Calculated properties

Compound & Space group & System & Theory & Remark & Result & observed \\
\hline
GaAs & - & - & GW (G0W0@PBE) & - & calculated smallest direct gap 0.570 eV & band gap = 1.43 eV (bulk) \\
Nb3WC2 & Cm & -1% uniaxial strain along [001] & PET-OMat-S (machine-learned potential) & - & volume 13.8 Å³ per atom & - \\
TlBr & F-43m & - & GGA-PBE & without LO-TO splitting & highest zone-center phonon frequency 70 cm⁻¹ & TlBr (Pm-3m): zone-centre TO phonon = 43 cm⁻¹ (table mostly at 300 K) \\
wurtzite AlN & P63mc & +2% uniaxial strain along [11-20] & GGA-PBEsol & - & calculated band gap 3.91 eV & unstrained AlN (hexagonal, P63mc): band gap = 5.9 eV (293 K) \\
Ta₂Al₃C₄ & P6₃/mmc & - & GGA-PBE & - & density 8.022 g/cm³; mean distance to the nearest neighbour 2.060 Å; lattice constant a 3.293 Å; lattice constant c 21.64 Å; mean distance from the Ta site to its 6 nearest neighbours 2.330 Å & - \\
ordered Sc₀.₂₅Ga₀.₇₅N & P-6m2 & at a pressure of 6 GPa & GGA-PBEsol & - & calculated band gap 1.11 eV & - \\
NiRu & P4/mmm & same cell size and shape as NiFe & LDA & - & net magnetic moment 0.00 μB per atom & - \\
ordered Hf₀.₇₅Ti₀.₂₅S₂ & P2/m & - & SevenNet-l3i5+D3(BJ) (machine-learned potential) & - & lowest optical phonon at the zone centre (negative if imaginary) 53.40 cm⁻¹ & - \\
ordered Ta₀.₂₅Nb₀.₇₅P & Pm & uniaxial strain ε = +0.5% along [001] & GGA-PBE & - & volume 17.3 Å³ per atom & - \\
HfMoN₂ & P-3m1 & biaxially strained by -2% in the (10-10) plane & MACE-MPA-0 (machine-learned potential) & - & energy relative to the unstrained cell 13.37 meV/atom; mean in-plane stress, positive in tension -9.477 GPa & - \\
beta-Sn & - & - & PBE+D3(BJ) & - & volume 27.9 Å³ per atom & volume = 27.05 Å³/atom (diffraction) \\
BaMgBiCl & P4/nmm & at 1 GPa & RPBE & - & density of states within about 0.2 eV of the Fermi level 0.234 states/eV per atom & - \\
Ba₃AlAs₃ & Cmce & [010], [001] shear strain component = +1.5% & MACE-MPA-0 (machine-learned potential) & - & energy relative to the unstrained cell 0.370 meV/atom; shear stress 0.239 GPa & - \\
HfTi4Se10 & P-3m1 & - & PBE+D3(BJ) & - & volume 21.2 Å³ per atom & - \\
CoPd₂Pt & Cm & - & GGA-PBE & - & density of states within about 0.2 eV of the Fermi level 1.138 states/eV per atom; mean Fermi velocity 2.908 10⁵ m/s; spin polarisation near the Fermi level -55.05 %; largest spin moment on one atom 2.081 μB & - \\
YLuAl₂O₆ & R3 & same cell size and shape as LuBiAl₂O₆ & GGA-PBE & - & calculated band gap 4.96 eV & - \\
orthorhombic LiMnO₂ & - & biaxially strained by +1.5% in the (010) plane & GGA-PBEsol & - & largest spin moment on one atom 3.390 μB; energy relative to the unstrained cell 3.164 meV/atom; mean in-plane stress, positive in tension 3.947 GPa & LiMnO2 (Pmmn): ordered moment = 3.69 μB (for Mn, at 11 K, by neutron diffraction, on a powder) \\
MgCd3S4 & R3m & +1.6% uniaxial strain along [0001] & MACE-MPA-0 (machine-learned potential) & - & energy relative to the unstrained cell 1.313 meV/atom; uniaxial stress, positive in tension 1.049 GPa & - \\
HfSiC₂ & Cm & [001], [010] shear strain component = +1.2% & GGA-PBEsol & - & mean distance to the nearest neighbour 1.966 Å; shortest distance from Si to its first shell of neighbours 1.845 Å; longest distance from Si to its first shell of neighbours 1.990 Å & - \\
ZnO & R-3m & same cell size and shape as NiO & PBE+U & - & calculated band gap 1.91 eV & unstrained ZnO (phase not stated): band gap = 3.37 eV (bulk literature value) \\
Zn₄STe₂Se & Pmm2 & - & MACE-MPA-0 (machine-learned potential) & - & formation energy -0.59 eV per atom & - \\
Zr₃Mn₃Bi₂ & R32 & magnetic moments reversed on every other (0001) plane & AM05 & - & calculated band gap 0.00 eV & - \\
P & Cmce & biaxially strained by +1% in the (010) plane & LDA & - & calculated band gap 0.00 eV & unstrained P (A17, Cmce): band gap = 0.3 eV \\
Y₆AlC₂Pb & P4/mmm & biaxially strained by -2% in the (001) plane & LDA & - & density of states at the Fermi level 0.306 states/eV per atom; energy relative to the unstrained cell 13.23 meV/atom; mean in-plane stress, positive in tension -4.931 GPa & - \\
WMoO6 & Cmm2 & - & GGA-PBE & - & lattice constant a 10.80 Å; lattice constant b 10.83 Å; lattice constant c 3.945 Å; density 5.409 g/cm³; mean distance to the nearest neighbour 1.784 Å; shortest distance from O to its first shell of neighbours 1.736 Å & - \\
RhMg & Pm-3m & same cell size and shape as RhAl & r²SCAN & - & mean distance to the nearest neighbour 2.579 Å; mean distance from the Mg site to its 8 nearest neighbours 2.579 Å & - \\
Cd₂MgSeTe₂ & P3m1 & biaxially strained by +1% in the (0001) plane & PBE0@PBE & - & calculated smallest direct gap 1.861 eV & - \\
ordered AgCl₀.₆I₀.₄ & Immm & biaxially strained by +2% in the (001) plane & GGA-PBEsol & - & mean electron effective mass 0.20 electron masses & - \\
rock-salt LaSb & Fm-3m & - & PBE+D3 & - & volume 34.3 Å³ per atom & volume = 34.17 Å³/atom (diffraction) \\
FeCoCr₄O₈ & Imm2 & - & r²SCAN & - & net magnetic moment 0.07 μB per atom & - \\
In₂GeSiO₇ & Cm & biaxially strained by +2% in the (001) plane & PBE+D3(BJ) & - & calculated band gap 2.41 eV & - \\
In₂Ga₃AlAs₆ & P1 & +2.4% (001) biaxial strain, out-of-plane dimension fixed & r²SCAN & - & hole mass (harmonic mean over directions) 0.092 m_e; energy relative to the unstrained cell 13.52 meV/atom; mean in-plane stress, positive in tension 3.586 GPa & - \\